Simulation summary

Compound	Space group	Case	Method	Result	lab value
InAl2N3	Cm	+0.8% biaxial strain in the (100) plane	PBE	ΔE vs. the undeformed cell 1.401 meV atom⁻¹; direction-averaged in-plane stress σip (positive for tension) 2.383 GPa	-
hexagonal FePtSb	No. 189	at 2 GPa	MACE-MPA-0 (machine-learned potential)	atomic volume 16.9 Å³ per atom	-
Fe5Ni3Pt2	R-3m	-	PBE	formation enthalpy 0.00 eV atom⁻¹	-
monoclinic Al3N8Nb3	No. 6	-	PBEsol	ρ 4.232 g cm⁻³; mean nearest-neighbour distance 1.898 angstrom; cell length a 7.882 angstrom; lattice constant b 3.296 angstrom; lattice constant c 8.004 angstrom; lattice angle β of the conventional cell 117.1 deg	-
BP	Fm-3m	-	PET-OMAD-S (machine-learned potential)	energy difference ΔE with respect to the zincblende phase 934.6 meV atom⁻¹	-
cubic gold dioxide (AuO2)	No. 225	-	MACE-MPA-0 (machine-learned potential)	θD from elastic constants 342.7 K	-
rhombohedral ordered ZnS0.2Se0.8	No. 160	+0.5% biaxial strain in the (0001) plane	WC	atomic volume 21.9 Å³ per atom	-
cubic lithium superoxide (LiO2)	No. 227	-	PBE	atomic volume 16.3 Å³ per atom	LiO2 (Fm-3m): volume = 8.59 Å³/atom (diffraction)
monoclinic C2Ge2Si3Sn	No. 8	-1% uniaxial strain along [001]	PBE	computed band-gap energy 0.00 eV	-
trigonal Br2ClLiNa2	No. 156	-	PET-MAD-S 1.6 (machine-learned potential)	atomic volume 22.9 Å³ per atom	-
WMoRu6	P-6m2	on the lattice of WMoCo6	PBE	computed band-gap energy 0.00 eV	-
monoclinic Cd2MgTe4Zn	No. 8	+1% uniaxial strain along [001], other dimensions held	PBE	orientationally averaged effective hole mass (harmonic average) 0.208 m₀; ΔE vs. the undeformed cell 0.498 meV atom⁻¹; uniaxial stress (tension positive) 0.589 GPa	-